formula & symmetry & case & observed & theory & remark & result \\
\hline
tetragonal Co$_8$Ta & I4/mmm & neutral V$_{Co}$ (next to 11 Co and 1 Ta), supercell size: 27 atoms, chemical potential limit: Ta-rich & - & BEEF-vdW & doubtful: it includes the strain energy of another functional's geometry & E$_{form}$ 1.8 eV \\
tetragonal PbSnBeMgAs$_4$ & I$\bar{4}$ & - & - & PBE0 & - & mean atomic volume 25 Å³ per atom \\
LiTcF6 & Fm-3m & neutral Li vacancy, 32-atom cell & - & DFT-PBEsol & - & DOS within ~0.4 eV of E$_F$ 1.013 states/eV per atom \\
Ag2MoO4 & Fd-3m & - & formation enthalpy -840.9 kJ/mol & DFT-r2SCAN & - & formation enthalpy -1.3 eV atom⁻¹ \\
orthorhombic AuUCsTe$_3$ & Cmcm & (110) surface plane, slab thickness = 8.4 Å & - & DFT-PBEsol & - & DOS within ~0.2 eV of E$_F$ 1.042 states/eV per atom; spin polarisation near the Fermi level 100 %; largest atomic spin magnetic moment 2.015 μB \\
Sb2Ge2O7 & C2/m & - & - & DFT-HSE06 & - & mean atomic volume 14 Å³ per atom \\
orthorhombic Pt$_2$Co & Cmcm & (001) surface plane, slab thickness = 7.6 Å & - & DFT-PBEsol & - & surface energy 2.5 J/m^2 \\
cubic Ag$_3$Te & Pm$\bar{3}$m & Au$_{Ag}$, substituted fraction x = 1/24 & - & DFT-r2SCAN & - & substitutional energy 0.1 eV \\